Calculated properties

We ran PET-OMAD-S (machine-learned potential) on orthorhombic Hf2AlTiC4 (space group No. 47) (+0.5% uniaxial strain along [100]) and found that its E(ε) − E(0) is 0.319 meV atom⁻¹ and its tension-positive uniaxial stress is 1.841 GPa.
When ZnO (space group F-43m) (-1.5% biaxial strain in the (110) plane) is calculated with WC, the E(ε) − E(0) is 3.611 meV atom⁻¹ and the average in-plane stress (σxx + σyy)/2 (tensile > 0) is -3.131 GPa.
We ran r2SCAN on tetragonal ordered PbZr0.5Ti0.5O3 (space group No. 99) and found that its transverse elastic wave velocity in the polycrystal is 2.433 km/s and its Debye characteristic temperature from elastic data is 337.9 K.
When tetragonal WRuO4 (space group No. 113) (+2% biaxial strain in the (001) plane) is calculated with PET-OMat-S (machine-learned potential), the E(ε) − E(0) is 11.32 meV atom⁻¹ and the average in-plane stress (σxx + σyy)/2 (tensile > 0) is 7.846 GPa.
We ran SevenNet-0 (machine-learned potential) on MgO and found that its enthalpy of formation is -2.7 eV per atom. When MgO (Fm-3m) is measured, the formation enthalpy is -601.24 kJ/mol, or -3.1157 eV/atom (periclase, 298.15 K).
When trigonal ZrMoN2 (space group No. 164) (-4.5% biaxial strain in the (0001) plane) is calculated with PET-OMAD-S (machine-learned potential), the atomic volume is 10 Å3/atom.
We ran PBEsol on trigonal Li2SrSiO4 (space group No. 152) (at 15 GPa) and found that its volume change is -11.33 %.
When monoclinic Pb3Si2C3 (space group No. 6) is calculated with PBE+SOC (remark: doubtful: it includes the strain energy of another functional's geometry), the enthalpy of formation is 0.9 eV per atom.
We ran WC on orthorhombic HfTi2WO8 (space group No. 44) and found that its D(E) averaged from about 0.4 eV below to about 0.4 eV above EF is 0.449 states/eV per atom, its electron spin polarization in an energy window around EF is 38.35 % and its largest atomic spin magnetic moment is 0.927 μB.
We ran PBEsol on rhombohedral TiCrCSi (space group No. 160) and found that its atomic volume is 12 Å3/atom.
When orthorhombic ordered Mg0.25Cd0.75S0.5Se0.5 (space group No. 38) is calculated with revPBE (remark: doubtful: it includes the strain energy of another functional's geometry), the enthalpy of formation is -0.8 eV per atom.
When α-ZrSi (+3.38% shear strain between [010] and [100]) is calculated with PBEsol, the mean nearest-neighbour (NN) spacing is 2.559 Å, the shortest bond length from Zr to its first coordination sphere is 2.675 Å and the first-shell Zr bond distance (max.) is 2.903 Å.
We ran PBEsol on CdTe and found that its Poisson's ratio from the Hill-averaged bulk and shear moduli is 0.345, its vL (polycrystal) is 3.237 km/s, its transverse elastic wave velocity in the polycrystal is 1.573 km/s and its Debye characteristic temperature from elastic data is 162.7 K. When CdTe (F-43m) is measured, the Poisson's ratio is 0.41 (zincblende), the longitudinal speed of sound is 3.08 km/s, the transverse speed of sound is 1.7 km/s (zincblende, 300 K) and the Debye temperature is 158 K (from elastic constants, from measured elastic constants).
When trigonal SrAl2Ga2 (space group No. 164) is calculated with PET-MAD-S 1.6 (machine-learned potential), the atomic volume is 24 Å3/atom.
When stibnite-type Bi2S3 (-2.4% biaxial strain in the (001) plane) is calculated with HSE06, the computed minimum direct band gap is 2.048 eV. Experimentally, Bi2S3 (Pnma) has a smallest direct gap of 1.7 eV (electrodeposited film).
We ran MACE-MPA-0 (machine-learned potential) on rhombohedral ScIn2GaO6 (space group No. 146) and found that its G_VRH is 70.48 GPa, its VRH Young's modulus is 184.9 GPa, its single-crystal elastic constant C11 is 284.6 GPa, its single-crystal elastic constant C12 is 138.3 GPa, its single-crystal elastic constant C13 is 102.7 GPa and its single-crystal elastic constant C33 is 233.2 GPa.